Q: What does LDA give for orthorhombic PbCsBr₃ (uniaxially strained by -0.8% along [001])?
A: The volume is 34.1 Å³/atom.
Experiment gives unstrained PbCsBr3 (Pnma) a volume of 39.83 Å³/atom (diffraction).

Task: estimate the PET-OMAD-S (machine-learned potential) result for Mg4YSc3Ir2 [Amm2].
Answer: lowest ω_opt(Γ) (< 0 if imaginary) 97.53 cm-1

Task: estimate the PET-OMat-S (machine-learned potential) result for the barium calcium zinc sulfide BaCaZnS₃ [Cmcm].
Answer: E_f -1.67 eV atom⁻¹

Q: What does r²SCAN+SOC give for Ir2B [P63/mmc]?
A: The density of electronic states g(E) within roughly 0.2 eV on either side of the Fermi level is 0.629 states/eV per atom.

Q: What does PBEsol give for Na3HgF6 [R3] (remark: without LO-TO splitting)?
A: The highest phonon wavenumber at q = 0 (without LO–TO splitting) is 401 cm-1.

Q: What does r2SCAN give for SnHgAgCuS₄ [I4̄] ((001) biaxial strain, ε = +0.75%) (remark: without LO-TO splitting)?
A: The highest phonon wavenumber at q = 0 (without LO–TO splitting) is 331 cm-1.

Task: estimate the r2SCAN result for NbRuMo4 [Cmm2].
Answer: ρ_calc 10.16 g/cm³, mean nearest-neighbor separation 2.697 angstrom, a 3.185 angstrom, lattice parameter b 4.438 angstrom, lattice parameter c 13.36 angstrom and avg. NN distance at the Ru site (8 neighbors) 2.700 angstrom

Task: estimate the PBEsol result for RbBrF₂ [R3̄m] ((0001) biaxial strain, ε = -2.25%).
Answer: computed bandgap 2.75 eV

Task: estimate the LDA result for the Y-Sc-Ag compound Y₃ScAg₄ [Im3̄m] (remark: doubtful: it includes the strain energy of another functional's geometry).
Answer: YAg–ScAg mixing energy (Pm3̄m endmembers as reference) 18.34 meV/atom

Task: estimate the PBEsol result for CuV2Te4 [C2/m].
Answer: density of electronic states g(E) within roughly 0.2 eV on either side of the Fermi level 0.677 states/eV per atom, spin polarization P close to the Fermi level 67.74 % and highest spin magnetic moment among all atomic sites 1.726 μ_B

Q: What does HSE06 give for the gallium arsenide GaAs [P4/nmm]?
A: The computed bandgap is 0.00 eV.
Measurements on GaAs (F-43m) find a band gap of 1.43 eV (bulk).

Q: What does optB88-vdW give for ordered Ta₀.₅Nb₀.₅Mo₄ [P1̄] (remark: doubtful: it includes the strain energy of another functional's geometry)?
A: The TaMo₄–NbMo₄ mixing energy (I4/m endmembers as reference) is 0.317 meV/atom.

Task: estimate the HSE06 result for the tantalum nickel silicide TaNi₂Si₃ [P4̄m2].
Answer: density of electronic states g(E) within roughly 0.2 eV on either side of the Fermi level 0.318 states/eV per atom, isotropic shear modulus μ (Hill approximation) 62.98 GPa, E_Hill 168.8 GPa, second-order elastic constant C11 303.0 GPa, second-order elastic constant C12 75.17 GPa and second-order elastic constant C13 137.0 GPa

Task: estimate the r2SCAN result for the Ni-Pt compound NiPt [P4/mmm] (at the lattice parameters of RuPt).
Answer: net magnetic moment μ 0.67 μB/atom
In experiments on unstrained NiPt (disordered, Fm-3m), the saturation moment per atom is 0.25 μB (disordered, vibrating sample magnetometer).

Q: What does r2SCAN give for the Fe-Ni-In compound Fe₂Ni₂In [R3̄m]?
A: The lowest ω_opt(Γ) (< 0 if imaginary) is 142.1 cm-1.

Q: What does PBEsol give for the Ca-Pt-Ag compound Ca₆PtAg [Amm2]?
A: The bulk modulus B_0 is 27 GPa.